Calculated properties

formula  space group  system  functional  remark  result  experiment
In2GaAs3 (indium gallium arsenide)  Pm  Sn dopant on an As site (site 3 of 6), 1 in 12  PBEsol  -  substitutional energy 1.3 eV  -
CeRuAsO(100) surface  P4/nmm  8.1 Å film  r²SCAN+SOC  doubtful  workfunction 3.8 eV  -
Nb-Mo compound NbMo2  P-3m1  (10-10)-oriented surface, 11.6 Å film  PET-MAD-S 1.6 (machine-learned potential)  -  surface formation energy 3.0 J m⁻²  -
L12 Pt3Ag  Pm-3m  vanadium dopant on an Ag site, 1 in 8  r2SCAN  doubtful  substitutional energy -2.3 eV  -
NiHfAs2 (nickel hafnium arsenide)  -  film with its surfaces parallel to the (001) planes, about 13 Å thick (on the ordered crystal's own axes)  PBEsol  -  lattice constant a 3.619 Å; cell parameter along the b axis 5.509 Å; average distance from each atom to its closest neighbor 2.438 Å; thickness excluding van der Waals radii 11.88 Å  -
Ca-Sc-Pt-Al compound CaScPt2Al  I-4m2  (100)-oriented surface, 8.3 Å film  HSEsol  doubtful: it includes the strain energy of another functional's geometry  surface formation energy 1.3 J m⁻²  -
NaLi2Nb3Rh3In3  Imm2  -  BLYP  doubtful  hole effective mass (harmonic mean over directions) 0.284 mₑ  -
Ca3Zn2Ga  P4/mmm  -  N12  -  density of states N(E) averaged over approximately E_F ± 0.2 eV 0.544 states/eV per atom  -
Fe7PdB4 (iron palladium boride)  Imma  middle pair  PBEsol  -  density of states N(E) averaged over approximately E_F ± 0.4 eV 0.764 states/eV per atom; spin polarisation near the Fermi level -18.70 %; net magnetic moment of the simulation cell (spin only) 25.55 μB; largest on-site spin moment 2.075 μB; pair association energy (negative favors association) -0.213 eV  -
Ti-Mo-Ir compound Ti4MoIr3  I4/mmm  (100)-oriented surface, 4.4 Å film  r2SCAN  -  average distance from each atom to its closest neighbor 2.546 Å; slab thickness between the outermost nuclei 2.206 Å; separation of the closest pair of atoms 2.530 Å  -
BaSrSi (barium strontium silicide)  Pnma  -  LDA  doubtful: it includes the strain energy of another functional's geometry  ΔH_f -0.5 eV atom⁻¹  -
SrNiH6 (strontium nickel hydride)  R-3m  -  MACE-MPA-0+D3(BJ) (machine-learned potential)  -  bulk modulus B_0 46 GPa  -
Ni-Ag-Cu-Al compound NiAgCu4Al2  R3m  (11-20)-oriented surface, 4.1 Å film  HSE06  doubtful: it includes the strain energy of another functional's geometry  surface formation energy 1.3 J m⁻²  -
Ba-Ca-Pt-Ga compound BaCaPt2Ga2  P-3m1  -  SevenNet-l3i5 (machine-learned potential)  -  polycrystalline shear modulus in the Voigt-Reuss-Hill approximation 14.26 GPa; VRH Young's modulus 39.49 GPa; second-order elastic constant C11 98.77 GPa; second-order elastic constant C12 63.25 GPa; second-order elastic constant C13 48.79 GPa; second-order elastic constant C33 50.68 GPa  -
K2SrZn2SeS3  Cm  -  HSE06  -  ΔE_mix vs. C2/m K2SrZn2S4 and C2/m K2SrZn2Se4 -2.716 meV per atom  -
Mo4CrW3Mn4Al4  P-43m  -  PBEsol  not the ground state  maximum phonon frequency at Γ (simulation cell) 352.0 1/cm; VRH Poisson's ratio 0.326; speed of sound (longitudinal, polycrystalline) 5.567 km s⁻¹; aggregate shear-wave velocity V_S 2.828 km s⁻¹; θ_D from elastic constants 393.7 K  -
ScNi8Au3  R3m  neutral Au vacancy (next to 1 Au, 12 Ni and 3 Sc), 36-atom cell  HISS  -  density of states N(E) averaged over approximately E_F ± 0.4 eV 0.477 states/eV per atom  -
MgPd7Te2  Fmmm  S substituting for Te, 1 in 6  GAM  doubtful: it includes the strain energy of another functional's geometry  substitutional energy 0.8 eV  -
Cu-Al compound CuAl11  C2/m  (100)-oriented surface, 21.7 Å film  N12  doubtful: it includes the strain energy of another functional's geometry  surface formation energy 1.1 J m⁻²  -
BaMg2P2O8  P-3  -  PBEsol  doubtful  hole effective mass (harmonic mean over directions) 5.967 mₑ  -
HfVGa  P4/nmm  -  LDA  doubtful: it includes the strain energy of another functional's geometry  ΔH_f -0.4 eV atom⁻¹  -
monoclinic LaPO4  -  neutral O vacancy (site 3 of 4), 24-atom cell, from the pure elements  LDA  doubtful: it includes the strain energy of another functional's geometry  E_form 5.2 eV  -
rutile IrO2  -  Ru dopant on an Ir site, 1 in 8  rSCAN  doubtful: it includes the strain energy of another functional's geometry  substitutional energy -0.8 eV  -
CaCo4As2 (calcium cobalt arsenide)  P42/mnm  (100)-oriented surface, 14.4 Å film  PBEsol  -  surface formation energy 1.8 J m⁻²  -
CsKCd2P2 (cesium potassium cadmium phosphide)  P-3m1  (11-20)-oriented surface, 4.4 Å film  r2SCAN  -  E_vac − E_CBM 0.9 eV  -
lithium niobate-type MgTiO3  -  Ga dopant on a Ti site, 1 in 8  r2SCAN  -  lattice constant a 5.067 Å; c 13.74 Å; mean dopant–neighbour distance over the 3 closest atoms 1.933 Å; change in average atomic volume -0.071 %  -
PtV2Te6 (platinum vanadium telluride)  C2/m  -  r²SCAN+D3(BJ)-ATM  -  net magnetization 0.4 μ_B/atom  -
Rh-Co compound Rh5Co  P-3m1  (10-10)-oriented surface, 6.9 Å film  PBEsol  -  net magnetization 0.4 μ_B/atom  -
WSeS  P-6m2  -  optB88-vdW  -  calculated largest energy gap near the Fermi level 0.723 eV; calculated E_gap (HOMO-LUMO) 0.723 eV  WSeS (P3m1): optical gap = 1.89 eV (film, 1 layer, 4 K, reflectance contrast and photoluminescence)
CsCl-type LiTl  -  -  r²SCAN+SOC  -  density of states N(E) averaged over approximately E_F ± 0.2 eV 0.287 states/eV per atom; Fermi-surface average of v_F 12.17 10⁵ m/s  -
IrPdSi (iridium palladium silicide)  F-43m  neutral Pd vacancy, 48-atom cell, from the pure elements  HSE06  doubtful: it includes the strain energy of another functional's geometry  E_form 2.4 eV  -
Nb-Ru compound NbRu5  Cmmm  (100)-oriented surface, 5.7 Å film  vdW-DF3-opt1  -  workfunction 4.9 eV  -